In the lab, NaVO3 (monoclinic, C2/c) shows a formation enthalpy of -1145 kJ/mol (298 K). When NaVO3 (sodium vanadium trioxide) (R3m) is calculated with r2SCAN, the energy of formation is -2.43 eV per atom.
When Be2 F5 Rb1 (P321) is calculated with r2SCAN, the energy of formation is -3.43 eV per atom.
When Sr2TaReO6 (Fm-3m) is calculated with PBEsol, the energy of formation is -2.58 eV per atom.
We ran r²SCAN+rVV10 on Na2 O2 Sr1 (P-3m1) and found that its energy of formation is -2.03 eV per atom.
When ThZn2 (P6/mmm) is calculated with r2SCAN, the energy of formation is -0.30 eV per atom.
We ran r²SCAN+rVV10 on Ba2TaO3N (I4mm) and found that its energy of formation is -2.74 eV per atom.
When BaPd2Ge2 (I4/mmm) is calculated with PBEsol, the energy of formation is -0.69 eV per atom.
We ran r2SCAN on A15 Ti3Pt and found that its energy of formation is -0.70 eV per atom.
When Bi1 Ge1 Nb1 O6 (P312) is calculated with r²SCAN+rVV10, the energy of formation is -2.14 eV per atom.
We ran optB86b-vdW on Br5 Ge3 Te1 Tl1 (P3m1) and found that its energy of formation is -0.46 eV per atom.
When Ca4 S4 Se1 Sn1 (I4/m) is calculated with r2SCAN, the energy of formation is -2.01 eV per atom.
When HgGa2Te2Br4 (P2/m) is calculated with r²SCAN+rVV10, the energy of formation is -0.63 eV per atom.
We ran HSE06 on Cs2AgMoCl6 (Fm-3m) and found that its energy of formation is -1.48 eV per atom.
When Ag1 Al1 Cs2 P2 (Ibam) is calculated with r²SCAN+rVV10, the energy of formation is -0.56 eV per atom.
In experiments on Zr2Cu (I4/mmm), the formation enthalpy is -32.85 kJ/mol (high-temperature calorimetry). We ran r2SCAN on tetragonal Zr2Cu and found that its energy of formation is -0.13 eV per atom.
When Sr2Hg2U3O12 (C2/m) is calculated with r2SCAN, the energy of formation is -2.90 eV per atom.
We ran r2SCAN on Ba2 Li1 Pb2 Sc1 (P-4m2) and found that its energy of formation is -0.69 eV per atom.
When HfOsAs (P-62m) is calculated with r2SCAN, the energy of formation is -0.62 eV per atom.
We ran r²SCAN+rVV10 on Ba1 F1 Ge1 Zn1 (P4/nmm) and found that its energy of formation is -1.79 eV per atom.
We ran r2SCAN on H1 Ni1 Rh1 Th1 (P-6m2) and found that its energy of formation is -0.48 eV per atom.
When Ca2 H4 Pt1 (I4/mmm) is calculated with r2SCAN, the energy of formation is -0.71 eV per atom.
When LiBiCl4 (P21/c) is calculated with r²SCAN+rVV10, the energy of formation is -1.49 eV per atom.
We ran HSE06 on BaPbHf2O6 (Fm-3m) and found that its energy of formation is -2.99 eV per atom.
We ran PBE on LiNiGa2 (Fm-3m) and found that its energy of formation is -0.38 eV per atom.
We ran r2SCAN on trirutile LiNbWO6 and found that its energy of formation is -2.58 eV per atom.
We ran r2SCAN on In2 Pb3 Se6 (C2/m) and found that its energy of formation is -0.61 eV per atom.
We ran vdW-DF-cx on Br1 K3 O1 (Pm-3m) and found that its energy of formation is -1.41 eV per atom.
When Au3 Br1 Rb4 Se3 (P-6m2) is calculated with r²SCAN+rVV10, the energy of formation is -0.93 eV per atom.
We ran r²SCAN+rVV10 on BaSbO3 (Fm-3m) and found that its energy of formation is -2.28 eV per atom.
When SiTeSe (Cc) is calculated with r²SCAN+rVV10, the energy of formation is -0.27 eV per atom.
When Bi2 I2 Mg1 (R-3m) is calculated with r²SCAN+rVV10, the energy of formation is -0.68 eV per atom.
We ran r²SCAN+rVV10 on InSnCl3 (Cmcm) and found that its energy of formation is -1.09 eV per atom.